Computed values

Within DFT (PBEsol), hcp Y is found to have an average volume per atom of 31 A^3/atom. As measured, it has a volume of 33.01 Å³/atom (diffraction).